Task: estimate the PET-OMAD-S (machine-learned potential) result for Ru3Rh (space group Pm-3m).
Answer: E_f 0.10 eV/atom

Task: estimate the hybrid DFT (HSE06) result for AgBS2 (space group #15) (remark: doubtful: it relaxed to a cell whose proportions differ from the given one's by over 8%).
Answer: E_f -0.34 eV/atom

Task: estimate the hybrid DFT (HSE06) result for Sr2ZrTiO6 (space group C2/m).
Answer: E_f -3.38 eV/atom

Task: estimate the DFT (LDA) result for WRh3 (space group #221) (remark: without LO-TO splitting).
Answer: highest optical phonon frequency at Γ 222 cm^-1

Task: estimate the DFT-PBEsol result for ordered Mg0.125Zn0.875S0.625Se0.375 (space group #156).
Answer: elastic stiffness constant C13 41.86 GPa, elastic stiffness constant C33 130.5 GPa, elastic stiffness constant C44 23.33 GPa, Voigt-Reuss-Hill Poisson ratio ν_VRH 0.318, aggregate compressional wave velocity VP 4.963 km s⁻¹ and speed of sound (shear waves, polycrystal) 2.566 km s⁻¹

Q: What does r2SCAN+SOC give for Nb2Mo2CN3 (space group #156)?
A: The E_f is -0.73 eV/atom.

Task: estimate the DFT (LDA) result for Ca3MgAg2 (space group #123).
Answer: V/N 25.1 A^3/atom

Task: estimate the hybrid DFT (HSE06) result for SnGe7 (space group I-42m).
Answer: V/N 19.7 A^3/atom

Task: estimate the rev-vdW-DF2 result for beta-molybdenum monoboride (+3.6% (100) biaxial strain).
Answer: V/N 10.9 A^3/atom
Measurements on unstrained MoB (I41/amd) find a volume of 10.23 Å³/atom (diffraction).

Task: estimate the hybrid DFT (HSE06) result for PbSnSSe (space group #160) (+0.8% (0001) biaxial strain).
Answer: calculated bandgap 0.19 eV

Q: What does DSH give for Ge2ZrTiO8 (space group Cmm2) (on the lattice of Hf2ZrTiO8)?
A: The calculated bandgap is 4.17 eV.

Q: What does r2SCAN+rVV10 give for Ni2GaSb (space group #187) (in the unit cell of Ni2SnSb)?
A: The calculated bandgap is 0.00 eV.